DFT results

optB88-vdW predicts that In2SeS (Cm) has a computed Eg^dir of 0.465 eV.
optB86b-vdW predicts that the (11-20) facet of LuCsS2 (R-3m) (7.9 Å thick) has a computed Eg^dir of 2.281 eV.
Experiment gives bulk MgF2 (P42/mnm) a band gap of 12.2 eV. r2SCAN gives the (101) facet of tetragonal MgF2 (5.2 Å thick) a computed Eg^dir of 7.017 eV.
PBE gives the (010) facet of Sb4Se3Te3 (C2/m) (8.3 Å thick) a computed Eg^dir of 1.150 eV.
PBEsol+D3 gives the (010) surface of In3AlGa2P3As3 (Cm) (12.2 Å film) a computed Eg^dir of 1.193 eV.
PBE predicts that the (110) facet of Sc2YN3 (I4/mmm) (9.3 Å thick) (remark: doubtful: the gap is so narrow that the bands may be crossed or inverted) has a computed Eg^dir of 0.021 eV.
HSEsol gives the (11-20) surface of Y3AlN4 (R-3m) (8.3 Å film) a computed Eg^dir of 1.395 eV.
As measured, ZrO2 (tetragonal, P42/nmc) has a smallest direct gap of 5.87 eV (film, nanostructure, 5 nm layers in Al2O3 nanolaminate, Al2O3 absorption subtracted, optical transmission and reflection). HSE03 predicts that the (100) facet of ZrO2 (P42/nmc) (5.4 Å thick) has a computed Eg^dir of 3.859 eV.
When WSSe (alloy, P63/mmc) is measured, the optical gap is 1.77 eV (1 layer, micro-photoluminescence peak). PBE+D3(BJ) gives a sheet of WSSe (R3m) (2 layers) a computed Eg^dir of 1.113 eV.
Experiment gives CdCl2 (R-3m) a band gap of 6.4 eV (single crystal, near-normal-incidence reflectance). LDA predicts that CdCl2 (R-3m) has a computed Eg^dir of 3.299 eV.
PBE0@PBE predicts that a slab model of the (010) surface of Zn2MgS3 (≈12-Å-thick layer, film plane {110} in the underlying cubic frame, outermost S exchanged for Se) has a computed Eg^dir of 4.063 eV.
As measured, bulk GaP (F-43m) has a smallest direct gap of 2.78 eV (E0 end point of the alloy series). HSE06@PBE gives the (110) facet of zincblende GaP (F-43m) (11.7 Å thick) a computed Eg^dir of 2.492 eV.
PBEsol predicts that HfGeTe4 (Cmc21) has a computed Eg^dir of 0.235 eV.
r2SCAN+D3(BJ) predicts that the (11-20) facet of CdMgAsCl (P3m1) (8.8 Å thick) (remark: doubtful: the cells may differ in a second way, such as a distortion that only some of them made, so their differences needn't come from the stated change) has a computed Eg^dir of 0.771 eV.
rVV10 gives a sheet of SnGeS2 (Pmc21) (1 layer) a computed Eg^dir of 1.725 eV.
HSE06@PBE predicts that the (010) surface of GeSi2N4 (P21/m) (4.4 Å film) has a computed Eg^dir of 1.966 eV.